At the HSE06 level, the (100) facet of Pt$_2$MgCa$_2$ [Immm, #71] (slab thickness = 4.3 Å) shows a workfunction of 3.28 eV.
At the optPBE-vdW level, the (11$\bar{2}$0) facet of AlIn$_4$As$_3$Sb$_2$ [R3m, #160] (slab thickness = 8.7 Å) shows an electron affinity χ of 4.13 eV.
According to HISS, HfSrPbS$_4$ [Cmmm, #65] (remark: doubtful) has an average electron effective mass of 0.27 m_e.
According to PBEsol, a Ge-on-Si substitution (GeSi) in NiCu$_4$Si$_2$S$_7$ [P1, #1] (1 of 4 replaced) has a DOS within ~0.4 eV of E$_F$ of 0.448 states/eV per atom, a spin polarization around the Fermi energy of -17.28 %, a total magnetic moment per cell of 2.294 μB and a maximum atom-resolved spin moment of 0.640 μB.
According to r2SCAN, La4As2SbP [P4/mmm] has a volume of 30.8 Å³ per atom.
At the r2SCAN+rVV10 level, the (10-10) surface of Cs2SrMnBr6 [P-3m1] (6.7 Å film) shows an electron affinity χ of 2.27 eV.
At the LDA level, a sheet of InCrS3 shows an electron affinity χ of 5.22 eV.
According to HSE06, the (100) facet of Ru$_3$W [I4/mmm, #139] (slab thickness = 5.7 Å) has a workfunction of 4.77 eV.
At the mBEEF level, MoTaO$_4$ [I4$_1$md, #109] shows a calculated band gap E$_g$ of 0.00 eV.
At the r2SCAN+D3(BJ) level, a neutral missing Se atom (VSe) (site 7 of 9) in Sn$_3$Ti$_2$SSe$_9$ [P1, #1] (30-atom simulation cell, with respect to the elemental phases) (remark: doubtful: it includes the strain energy of another functional's geometry) shows a defect formation enthalpy ΔH$_f$ of 0.93 eV.
According to r2SCAN, Cu$_6$Co$_3$TiZr$_2$ [Fmmm, #69] has a DOS within ~0.4 eV of E$_F$ of 0.380 states/eV per atom, a G$_{VRH}$ of 53.26 GPa, a Hill Young's modulus E$_H$ of 144.6 GPa, an energy of mixing ΔE$_{mix}$ (reference states: ZrCoCu$_2$ and TiCoCu$_2$, both in space group I4/mmm) of 9.241 meV/atom, a Voigt-Reuss-Hill Poisson ratio ν$_{VRH}$ of 0.358 and a polycrystalline longitudinal sound velocity of 5.340 km/s.
According to PBEsol, GaAl$_3$P$_2$As$_2$ [I4/mmm, #139] has a DOS within ~0.4 eV of E$_F$ of 0.404 states/eV per atom and an energy of mixing ΔE$_{mix}$ (reference states: Al$_2$PAs and Ga$_2$PAs, both in space group P4/mmm) of 10.98 meV/atom.
According to r2SCAN, SnPdY [P$\bar{6}$2m, #189] has a unit-cell parameter a of 7.502 Å and a c of 4.009 Å.
According to PBEsol, an In-on-Co substitution (InCo) in CsCl-type cobalt monosilicide [Pm$\bar{3}$m, #221] (with 6.25% indium) (remark: doubtful) has a total magnetic moment per cell of 4.438 μB.
According to PBEsol, the (010) facet of Nb$_2$Cu$_3$O$_8$ [P$\bar{1}$, #2] (slab thickness = 4.8 Å) (remark: not the ground state) has a net spin moment of 0.23 μB per atom.
According to HSE06, a (11$\bar{2}$0)-oriented film of ZnRh$_2$Sr (roughly 11 angstroms thick, using the ordered phase's crystallographic axes, outermost rhodium atoms replaced by cobalt) has a net spin moment of 0.40 μB per atom.
According to r2SCAN, Ni4ZnAl3 [P4/mmm] has an enthalpy of formation of -0.57 eV per atom.
At the rMS-RPBEl level, In$_4$Pd [P4/nbm, #125] shows a calculated band gap E$_g$ of 0.00 eV.
At the MGGAC level, the (100) surface of Nb2W8Mo [C2/m] (15.6 Å film) shows a workfunction of 3.90 eV.
According to HSE06+D3(BJ), Pt$_2$TiHfSe$_8$ [C2, #5] has a calculated lowest direct bandgap of 1.225 eV.
At the r2SCAN level, the (11-20) surface of Co2PtTe6 [P-31m] (13.4 Å film) shows a DOS within ~0.2 eV of E$_F$ of 0.640 states/eV per atom.
At the HSE12 level, a (100)-oriented film of Al$_3$Ag$_5$ (~9 Å thick ({103} of the parent tetragonal lattice), outermost Ag replaced by Cu) shows a calculated band gap E$_g$ of 0.00 eV.
At the MS1 level, Al$_{12}$GeP$_7$As$_2$Sb$_2$ [P1, #1] (long dopant–dopant distance) shows a calculated largest gap near E$_F$ of 0.954 eV and a calculated E$_{LUMO}$ − E$_{HOMO}$ of 0.000 eV.
According to HSE06, the (110) facet of ZrCuTlSe$_3$ [Cmcm, #63] (slab thickness = 3.7 Å) has a calculated lowest direct bandgap of 0.918 eV.
At the HSE06 level, the (110) facet of W$_3$Ta$_4$Ti$_4$ [C2/m, #12] (slab thickness = 8.9 Å) shows a calculated band gap E$_g$ of 0.00 eV.
At the HSE06 level, the (010) facet of lithium zirconate [Cmmm, #65] (slab thickness = 19.0 Å) shows a calculated lowest direct bandgap of 5.801 eV. Experimentally, bulk Li2ZrO3 (C2/c) has a smallest direct gap of 5.5 eV (powder, UV-vis diffuse reflectance).
At the PBEsol level, the (110) facet of Al$_5$Cu$_2$Ni$_2$Co [P4mm, #99] (slab thickness = 8.2 Å) shows a net spin moment of 0.00 μB per atom.
According to LDA, a neutral native Ga interstitial (Ga$_\text{i}$) in Ga$_4$Ti$_2$Ca [I4/mmm, #139] (28-atom simulation cell, with respect to the elemental phases) (remark: doubtful: it includes the strain energy of another functional's geometry) has a defect formation enthalpy ΔH$_f$ of 1.82 eV.
At the HSE06 level, a neutral Zn-on-Al antisite defect (ZnAl) (4-fold site) in Al$_3$ZnPd$_4$La$_2$ [C222, #21] (30-atom simulation cell, with respect to the elemental phases) (remark: doubtful: it includes the strain energy of another functional's geometry) shows a defect formation enthalpy ΔH$_f$ of 0.53 eV.
At the HSE06 level, a Pb-on-Ba substitution (PbBa) in Sc$_2$Ba$_2$O$_5$ [Pbam, #55] (1 of 8 replaced) (remark: doubtful: it includes the strain energy of another functional's geometry) shows a ΔE$_{sub}$ of 4.01 eV.
According to r2SCAN+rVV10+SOC, TiCr2 [Fd-3m] has a DOS within ~0.4 eV of E$_F$ of 0.578 states/eV per atom.
According to PBEsol+SOC, a Fe-on-Ni substitution (FeNi) in NiSr$_2$Si$_3$ [Pmm2, #25] (1 of 4 replaced) has a DOS within ~0.4 eV of E$_F$ of 0.478 states/eV per atom, a total magnetic moment per cell of 2.053 μB, a maximum atom-resolved spin moment of 2.077 μB and a maximum on-site orbital magnetic moment (absolute value) of 0.102 μB.